Computed values

rhombohedral Rb3YCl6 (space group R-3, rhombohedral)
functional: r2SCAN
lowest q = 0 optical phonon frequency ν_opt (minus sign if imaginary): 48.72 cm-1

trigonal CsNaPbF6 (space group P312, trigonal)
functional: PBEsol
electron band mass: 1.24 mₑ

hexagonal Li3Sr3P2Sb (space group P-62m, hexagonal)
functional: PBEsol
remark: without LO-TO splitting
highest-frequency Γ mode without LO–TO splitting: 353 cm-1

IrO2 (space group P42/mnm), -1.5% uniaxial strain along [001]
functional: PBEsol
ρ0λ along c: 16.27 10⁻¹⁶ Ω m²
energy relative to the unstrained structure: 3.757 meV/atom
axial stress under uniaxial loading (tensile positive): -7.518 GPa

monoclinic Ba2La2Ag2SeS5 (space group Cm, monoclinic)
functional: r2SCAN+D4
mh* (harmonic average over directions): 0.647 mₑ

tetragonal Ti3Pt4 (space group I4/mmm, tetragonal)
functional: HSE06
mean atomic volume: 16 Å^3/atom

orthorhombic Al4CO4 (space group Cmc21, orthorhombic)
functional: HISS
computed energy gap: 5.9 eV

monoclinic La2HfZrN2O4 (space group C2, monoclinic)
functional: r2SCAN+D3(BJ)
static dielectric constant: 43

triclinic Zr2Ta3Nb3O12 (space group P1, triclinic)
functional: DSH
computed energy gap: 2.3 eV

orthorhombic Li3Zr3PdPt2Ga3 (space group Imm2, orthorhombic)
functional: PET-OMat-S+D3(BJ) (machine-learned potential)
formation energy per atom: -0.8 eV atom⁻¹

tetragonal K2Li2SeTe (space group P4mm, tetragonal)
functional: r2SCAN
mean atomic volume: 27 Å^3/atom

tetragonal HfMo5 (space group P4/mmm, tetragonal)
functional: LDA
density of states N(E) averaged over approximately EF ± 0.2 eV: 0.545 states/eV per atom

cubic PbNbO3 (space group Pm-3m, cubic), on the lattice of BaNbO3
functional: HSE06
density of states N(E) averaged over approximately EF ± 0.2 eV: 0.348 states/eV per atom

NaBiTe2 (space group R3m)
functional: r2SCAN
remark: without LO-TO splitting
highest-frequency Γ mode without LO–TO splitting: 144 cm-1

monoclinic CuSn (space group P2/m, monoclinic)
functional: HISS
computed energy gap: 0.0 eV

MgO2 (space group Pa-3), -1.5% biaxial strain in the (001) plane
functional: optB88-vdW
computed energy gap: 3.8 eV
lab value: MgO2 (Pa-3): optical gap = 4.41 eV (nanostructure, UV-Vis absorption)

tetragonal Sc4Cu4O4SSe3 (space group P4mm, tetragonal)
functional: PBEsol
lowest q = 0 optical phonon frequency ν_opt (minus sign if imaginary): 42.56 cm-1
mean clamped-ion dielectric constant: 9.729
directionally averaged lattice thermal conductivity κL at room temperature: 2.188 W/(m K)
300 K lattice thermal conductivity (LTC) transverse to the c axis: 2.941 W/(m K)
isotropic average of the lattice thermal conductivity tensor at room temperature in the absence of isotopic disorder: 2.193 W/(m K)
zero-frequency electronic refractive index (directional average): 3.119

rhombohedral Cd6S5Se (space group R3m, rhombohedral)
functional: PBEsol
mean atomic volume: 25 Å^3/atom

trigonal In4NP2As (space group P3m1, trigonal)
functional: LDA
mean atomic volume: 23 Å^3/atom

trigonal HfV2S4Se2 (space group P-3m1, trigonal)
functional: r2SCAN+rVV10
net magnetic moment μ: 0.2 μB per atom

V (space group Im-3m), +0.75% uniaxial strain along [111]
functional: PBEsol
basal-plane ρe-ph at room temperature: 24.53 micro-ohm cm
c-axis electron-phonon resistivity at room temperature: 24.40 micro-ohm cm
electron-phonon interaction constant lambda: 1.616
electronic MFP λe (T = 300 K): 1.578 nm
lab value: unstrained V (Im-3m): resistivity = 19.9 μΩ cm (293 K), resistivity = 19.7 μΩ cm (polycrystal, 293 K, handbook value), electron–phonon coupling constant = 0.6 (empirical, from tunnelling, Tc and specific heat)

trigonal B2Al4AsSb5 (space group P3m1, trigonal), +4.5% shear strain between [0001] and [1-100]
functional: PBEsol
energy relative to the unstrained structure: 4.663 meV/atom
shearing stress: 1.344 GPa

triclinic Ag2GaBSSe3 (space group P1, triclinic), +2% biaxial strain in the (001) plane
functional: PBEsol
lowest q = 0 optical phonon frequency ν_opt (minus sign if imaginary): 35.68 cm-1

tetragonal Na2BaSrSb2 (space group P-4m2, tetragonal)
functional: SevenNet-l3i5 (machine-learned potential)
formation energy per atom: -0.8 eV atom⁻¹

MgHfPtZn (space group F-43m), at 5 GPa
functional: LAK
density of states N(E) averaged over approximately EF ± 0.2 eV: 0.390 states/eV per atom
mean Fermi velocity ⟨vF⟩: 4.494 10⁵ m/s

monoclinic Ca3Nb2O8 (space group C2/m, monoclinic)
functional: PBEsol
formation energy per atom: -3.0 eV atom⁻¹

tetragonal Y2CoPtB (space group P4/mmm, tetragonal), +3% biaxial strain in the (110) plane, other dimensions held
functional: HSE06
remark: without LO-TO splitting
highest-frequency Γ mode without LO–TO splitting: 588 cm-1

triclinic Mo2O2BrCl7 (space group P1, triclinic)
functional: rVV10
remark: doubtful
mh* (harmonic average over directions): 4.244 mₑ

rhombohedral NiSnF6 (space group R-3, rhombohedral), at 5 GPa
functional: r2SCAN
lowest q = 0 optical phonon frequency ν_opt (minus sign if imaginary): 157.5 cm-1

tetragonal TaVRu2 (space group P4/mmm, tetragonal), on the lattice of ZrVRu2
functional: HSE12s
density of states N(E) averaged over approximately EF ± 0.2 eV: 0.313 states/eV per atom
spin polarisation of the electronic states near the Fermi level: 59.15 %
max. atomic spin moment ms: 2.062 μ_B

beta-PtO2 (space group Pnnm), -4.5% uniaxial strain along [001], other dimensions held
functional: PBEsol
lowest q = 0 optical phonon frequency ν_opt (minus sign if imaginary): 184.2 cm-1

tetragonal MgPt2Al (space group I4/mmm, tetragonal)
functional: PBEsol
lowest q = 0 optical phonon frequency ν_opt (minus sign if imaginary): 73.19 cm-1